DFT results

Formula & Space group & System & Theory & Remark & Result & experiment \\
\hline
face-centered cubic Cu & - & - & GFN1-xTB (tight binding) & - & shear modulus (Hill average) 16.70 GPa; Young's modulus (Hill average) 46.51 GPa; elastic constant C11 85.61 GPa; elastic constant C12 65.51 GPa; elastic constant C44 23.46 GPa & shear modulus 44.1 GPa (polycrystal, 298 K, annealed), Young's modulus 117 GPa (bulk material), C11 168.4 GPa (cubic, single crystal, 298 K), C12 120.9 GPa (fcc, 300 K, electromagnetic acoustic resonance), C44 75.8 GPa (fcc, single crystal, 298 K) \\
O8SiZr3 & P-43m & uniaxial strain ∥ [110]: +3.6%, transverse dimensions constant & DFT-PBEsol & - & energy relative to the unstrained cell 13.41 meV/atom; uniaxial stress, positive in tension 11.35 GPa & - \\
Fe3Ge & Pm-3m & - & PW91 & - & net magnetic moment 1.59 μB per atom & net moment 1.65 μB/atom (by magnetisation measurements) \\
alpha-N4Si3 & P31c & - & DFT-PBE & - & calculated smallest direct gap 4.750 eV & optical gap 5.6 eV (powder, diffuse reflectance edge) \\
BiSbTe3 & R3m & - & PET-OMat-S+D3(BJ) (machine-learned potential) & - & volume 32.9 Å³ per atom & - \\
Co3Ru2Si10 & I4/mmm & - & DFT-r2SCAN & - & density of states within about 0.4 eV of the Fermi level 0.381 states/eV per atom & - \\
KNb2O6Sc & P4/mmm & 10 GPa & MACE-MPA-0 (machine-learned potential) & - & volume 12.4 Å³ per atom & - \\
Al2As3B & P3m1 & - & DFT-PBEsol & - & density 4.042 g/cm³; mean distance to the nearest neighbour 2.267 Å; lattice constant a 3.801 Å; lattice constant c 9.509 Å; mean distance from the Al site to its 4 nearest neighbours 2.405 Å & - \\
S2Se2TiZr & P-3m1 & - & rev-vdW-DF2 & doubtful: it includes the strain energy of another functional's geometry & formation energy -1.44 eV per atom & - \\
ordered Ga0.5Al0.5Sb & P-4m2 & - & DFT-r2SCAN & - & volume 29.1 Å³ per atom & - \\
AgInNF & P3m1 & - & PBE+D3(BJ) & - & formation energy 0.02 eV per atom & - \\
GaO2Rb & Fd-3m & - & DFT-PBEsol & - & lattice constant a 8.361 Å; density 4.255 g/cm³; mean distance to the nearest neighbour 2.224 Å; shortest distance from Rb to its first shell of neighbours 3.466 Å; longest distance from Rb to its first shell of neighbours 3.620 Å & - \\